Simulation summary

Q: What does SevenNet-l3i5 (machine-learned potential) give for Nb3Co2PtSi3 (space group P3m1, trigonal)?
A: The mean atomic volume is 16.0 Å³ per atom.

Q: What does HSE06 give for ScIn5B2N8 (space group P3m1, trigonal)?
A: The calculated VBM–CBM gap is 1.21 eV.

Q: What does r²SCAN give for TiZnPb2 (space group P4/mmm, tetragonal)?
A: The second-order elastic constant C33 is 125.0 GPa, the second-order elastic constant C44 is 13.72 GPa, the Hill-averaged Poisson ratio is 0.383, the polycrystalline longitudinal sound velocity is 3.059 km s⁻¹, the transverse acoustic velocity v_T in polycrystalline form is 1.331 km s⁻¹ and the Debye temperature (elastic) is 159.9 K.

Task: estimate the r²SCAN result for FeSi-type RuSi (space group P213) (+0.75% biaxial strain in the (111) plane).
Answer: ΔE vs. the undeformed cell 2.109 meV atom⁻¹ and average in-plane normal stress (+ tensile, − compressive) 3.430 GPa

Q: What does PBEsol give for Mn3B4 (space group Immm, orthorhombic) (+2% biaxial strain parallel to (010))?
A: The mean atomic volume is 7.9 Å³ per atom.
When unstrained Mn3B4 (Immm) is measured, the volume is 8.24 Å³/atom (diffraction).

Task: estimate the WC result for CsRbSn2O3 (space group R-3m).
Answer: calculated VBM–CBM gap 1.09 eV

Q: What does PBEsol+DMFT give for Mn2CuCd (space group F-43m, cubic)?
A: The largest persistent d-electron local moment in the paramagnet is 3.437 μB and the maximum instantaneous local moment of a d shell is 3.590 μB.

Task: estimate the r²SCAN result for BaMg6Ag4 (space group P-6m2, hexagonal) (+4.5% shear, axes [11-20] and [0001]).
Answer: density of states N(E) averaged over approximately E_F ± 0.4 eV 0.510 states/eV per atom, ΔE vs. the undeformed cell 2.055 meV atom⁻¹ and shear stress component 0.723 GPa

Q: What does PBEsol give for ZnCu2O3 (space group Cmmm)?
A: The lowest zone-center optical phonon frequency (negative if imaginary) is -268.3 cm⁻¹.

Task: estimate the SG4 result for Zr2WRu3Si3 (space group Amm2, orthorhombic).
Answer: formation energy from the elements -0.79 eV/atom

Task: estimate the PBEsol result for PtCu5In4 (space group P3m1, trigonal).
Answer: mass per unit volume 9.570 g/cc, average nearest-neighbor distance ⟨d_NN⟩ 2.660 Å, unit cell dimension a 2.952 Å, unit-cell edge length c 22.35 Å and mean bond length between the In site and its 12 nearest neighbours 3.046 Å

Q: What does MACE-MPA-0 (machine-learned potential) give for Pb3CdS2Se2 (space group R-3m, rhombohedral)?
A: The mean atomic volume is 26.8 Å³ per atom.